| Crystal | Symmetry | Case | Theory | Remark | Result | lab value |
|---|---|---|---|---|---|---|
| CaI2 (calcium iodide) | - | two-dimensional crystal | HSE06@PBE | - | electron affinity χ 2.2 eV | - |
| BeMnSeS | Pmm2 | - | SevenNet-l3i5 (machine-learned potential) | not the ground state | compression modulus 77 GPa | - |
| BaB2SnO6 | R-3 | on the lattice of SrB2SnO6 | HSE06@PBE | - | theoretical smallest valence-to-conduction band gap at the same k-point 6.505 eV | - |
| Mg3Zn5O8 | Pm | +2% axial strain in the [001] direction | PW91 | - | theoretical smallest valence-to-conduction band gap at the same k-point 1.734 eV | - |
| WMoS4 | P-3m1 | -2% biaxial strain parallel to (0001) | GFN1-xTB (tight binding) | doubtful: it relaxed to a cell whose proportions differ from the given one's by over 8% | theoretical smallest valence-to-conduction band gap at the same k-point 1.246 eV | unstrained WMoS4 (alloy, P63/mmc): smallest direct gap = 1.92 eV (80 K, reflectance) |
| SrSi2 | P4332 | - | DFT (PBE) | - | length of lattice vector a 6.565 Å; crystal density 3.376 g/cm^3; ⟨dNN⟩ 2.692 Å | a = 6.536 Å (single crystal, 295 K, single-crystal X-ray diffraction), density = 3.401 g/cm³ (X-ray) |
| BaAl4 | I4/mmm | +4.5% biaxial strain parallel to (001) | RPBE | - | volume 25 A^3/atom | - |
| rhombohedral lanthanum aluminum oxide | R-3c | -0.8% biaxial strain parallel to (0001) | DFT (PBE) | - | theoretical energy band gap 4.0 eV | unstrained LaAlO3 (perovskite, R-3c): band gap = 5.6 eV |
| Li2TaSbO6 | P4/m | - | DFT (PBE) | - | electron effective mass 0.35 m₀ | - |
| NbWS3Se | P3m1 | - | PBE+D3(BJ) | - | density of states within about 0.2 eV of the Fermi energy 0.452 states/eV per atom; Hill shear modulus 36.56 GPa; isotropic Young's modulus in the Voigt–Reuss–Hill (VRH) scheme 91.01 GPa; c11 202.4 GPa; c12 52.25 GPa; c13 9.70 GPa | - |
| Mg4CdO5 | Immm | at 2 GPa | DFT (PBEsol) | - | volume 10 A^3/atom | - |
| GeTaCSn | P3m1 | at 3 GPa | PET-MAD-S 1.6 (machine-learned potential) | - | volume 18 A^3/atom | - |
| HfAuGa | P-6m2 | +1.5% biaxial strain parallel to (0001) | DFT (PBEsol) | - | density of states within about 0.2 eV of the Fermi energy 0.483 states/eV per atom | - |
| Cd2TeS | P4/mmm | - | DFT (PBEsol) | - | volume 24 A^3/atom | - |
| WMoN2 | P3m1 | -3% biaxial strain parallel to (10-10) | DFT (r2SCAN) | doubtful: the average over energy may be far from the value at the Fermi level itself, and can even change the other way | density of states within about 0.2 eV of the Fermi energy 0.619 states/eV per atom | - |
| Sr2HfZrO6 | P4/mmm | under 2 GPa pressure | PBE0@PBE | - | theoretical smallest valence-to-conduction band gap at the same k-point 6.403 eV | - |
| NiZnS2 | C2/m | - | DFT (PBEsol) | - | mean carrier speed at the Fermi energy 3.050 10⁵ m/s | - |
| epsilon1-copper germanide | - | - | SevenNet-0 (machine-learned potential) | - | ΔEf 0.0 eV atom⁻¹ | - |
| NaLaPI | P4/mmm | - | DFT (PBE) | - | c33 63.40 GPa; c44 13.24 GPa; isotropic Poisson ratio (VRH) 0.257; polycrystalline longitudinal elastic wave velocity vl 4.056 km s⁻¹; transverse elastic wave velocity in the polycrystal 2.318 km s⁻¹; ΘD (elastic) 245.8 K | - |
| Sb2Sn2O7 | Fd-3m | - | HSE06@PBE | - | theoretical smallest valence-to-conduction band gap at the same k-point 3.379 eV | - |
| K2NiF4-type potassium tetrafluoromanganate(II) | - | - | DFT (LDA) | - | electron effective mass 0.53 m₀ | - |
| Be2CGe | P6_3/mmc | - | DFT (PBE) | - | ΔEf 0.3 eV atom⁻¹ | - |
| CuZn3O4 | P3m1 | - | DFT (LDA) | - | theoretical energy band gap 0.0 eV | - |
| ZnSiN2 (zinc silicon nitride) | R3m | - | DFT (PBEsol) | - | volume 10 A^3/atom | - |